Simulation summary

At the DFT-r2SCAN level, Pd2GeSi in Pmn21 shows a length of lattice vector a of 3.463 Å, a b lattice parameter of 5.750 Å, a unit-cell edge length c of 6.213 Å, a density of 8.418 g/cm³, an average nearest-neighbor distance of 2.472 Å and a minimum first-shell distance around Ge of 2.512 Å. At the DFT-PBEsol level, KN3 in P4/mmm (remark: without LO-TO splitting) shows an ω_max(Γ) of 2212 cm-1. In experiments on KN3 (I4/mcm), the highest zone-centre phonon is 2002 cm⁻¹ (infrared). At the DFT-r2SCAN level, NbO8TiW2 in Pmmm, orthorhombic shows an E_f of -2.49 eV atom⁻¹. At the DFT (LDA) level, GaAlAsSb in P3m1 (-1.6% uniaxial strain along [0001]) shows a volume per atom of 24.8 A^3/atom. According to WC, MoP4Ta2W in Pmm2, orthorhombic ([100] axis strained uniaxially by +1%) has a DOS near EF (about ±0.2 eV) of 0.448 states/eV per atom. According to DFT-HSE06, CuPt-ordered Ga2PAs in R3m has a calculated Eg of 1.88 eV. In experiments on GaP0.5As0.5 (alloy, F-43m), the band gap is 2.05 eV. According to DFT-PBEsol, S3SeSn4 in Cmmm, orthorhombic ((001) in-plane biaxial strain of +0.75%) has a volume per atom of 24.5 A^3/atom. At the DFT (LDA) level, hcp Hf in P63/mmc shows a DOS near EF (about ±0.2 eV) of 0.792 states/eV per atom. According to PET-MAD-S 1.6 (machine-learned potential), Mg10SSe8Te in Cm, monoclinic has an E_f of -1.44 eV atom⁻¹. According to SCAN, CaO6PbTi2 in I-42m, tetragonal (same cell size and shape as PbCaHf2O6) (remark: doubtful) has a harmonic average of the effective mass of holes over crystal directions of 1.834 m_0. According to DFT-PBE, AlMo2N4W in Cm, monoclinic ((001) plane strained biaxially by +2.25%, remaining dimensions unchanged) has an average nearest-neighbor distance of 1.958 Å, a minimum first-shell distance around Mo of 2.020 Å and a longest Mo bond length in the first coordination shell of 2.146 Å. At the DFT-PBE level, ErFe9Ge2 in I41/amd, tetragonal shows a length of lattice vector a of 10.08 Å and a unit-cell edge length c of 6.294 Å. At the DFT-PBE level, clinopyroxene GeMgO3 (+4.5% [001] uniaxial strain, lateral dimensions fixed) shows an electron band mass of 0.34 m_0. According to DFT (LDA), AlN2Sc in P-6m2, hexagonal (remark: without LO-TO splitting) has an ω_max(Γ) of 685 cm-1. According to DFT-PBE, BiMnO3 in R3m, rhombohedral ((11-20) in-plane biaxial strain of -2%) has a volume per atom of 12.6 A^3/atom. According to DFT-PBE, Si3Sn in P-4m2, tetragonal ((001) in-plane biaxial strain of -1.6%) has a strain-induced change in total energy of 5.179 meV/atom and a mean in-plane stress (negative in compression) of -2.155 GPa. According to PET-OMAD-S (machine-learned potential), O10Ta3V in Pm, monoclinic (under an applied pressure of 5 GPa) has a volume per atom of 13.0 A^3/atom. At the DFT-PBE level, Mo2W in P-3m1, trigonal ([0001] axis strained uniaxially by -2.4%) shows a DOS near EF (about ±0.2 eV) of 0.559 states/eV per atom and an average Fermi velocity of 7.499 10⁵ m/s. According to DFT-PBE, Ba2OTe in P3m1, trigonal (under an applied pressure of 1.5 GPa) has a (V − V0)/V0 of -5.864 %. At the PET-MAD-S 1.6 (machine-learned potential) level, PtNiGeSi in Pm (-2.4% biaxial strain in the (001) plane) shows a volume per atom of 13.9 A^3/atom. At the MS2 level, GeIr2Ni2Si3 in Pm, monoclinic shows a volume per atom of 13.5 A^3/atom. According to DFT-PBE, MnCuInAl in P4mm has a length of lattice vector a of 2.976 Å, a unit-cell edge length c of 6.895 Å, a density of 7.077 g/cm³ and an average nearest-neighbor distance of 2.652 Å. According to DFT-PBEsol, AlBN2 in P3m1 (+4.5% biaxial strain in the (0001) plane, other dimensions held) has a strain-induced change in total energy of 55.12 meV/atom and a mean in-plane stress (negative in compression) of 21.86 GPa. At the GFN1-xTB (tight binding) level, SiSn in Imm2 shows a volume per atom of 27.1 A^3/atom. At the DFT-PBE level, tetragonal BaC2 in I4/mmm shows a volume per atom of 23.5 A^3/atom. According to DFT-PBEsol, HfNa2O4Zn in C2/m, monoclinic (shear strain of +2.4% between the [010] and [100] directions) has a lowest q = 0 optical phonon frequency ν_opt (minus sign if imaginary) of 102.3 cm-1. At the DFT-PBE level, CoMnPd3Pt3 in P-4m2, tetragonal (-3.6% [001] uniaxial strain, lateral dimensions fixed) shows an average nearest-neighbor distance of 2.700 Å, a minimum first-shell distance around Mn of 2.729 Å and a longest Mn bond length in the first coordination shell of 2.755 Å. At the DFT-PBEsol level, rock-salt AlP shows a DOS near EF (about ±0.2 eV) of 0.336 states/eV per atom, an average Fermi velocity of 6.566 10⁵ m/s, a Hill shear modulus of 49.40 GPa, a VRH Young's modulus of 128.7 GPa, a second-order elastic constant C11 of 204.6 GPa and a second-order elastic constant C12 of 60.62 GPa. At the DFT-PBEsol level, Ag2Te in Cmce, orthorhombic shows a volume per atom of 22.7 A^3/atom. Measurements on Ag2Te (P21/c) find a volume of 22.56 Å³/atom (297 K, diffraction). According to PET-OMAD-S (machine-learned potential), GeO2 in Cc, monoclinic ((001) in-plane biaxial strain of -1.5%) has a volume per atom of 15.9 A^3/atom. As measured, unstrained GeO2 (P42/mnm) has a volume of 9.26 Å³/atom (diffraction). According to AM05, GaInN2 in P3m1, trigonal ((11-20) in-plane biaxial strain of +3%) has a volume per atom of 14.2 A^3/atom. At the GFN1-xTB (tight binding) level, Mo4S7Se in Cm, monoclinic ((100) in-plane biaxial strain of -1.6%) (remark: doubtful: it relaxed to a cell whose proportions differ from the given one's by over 8%) shows a volume per atom of 17.7 A^3/atom.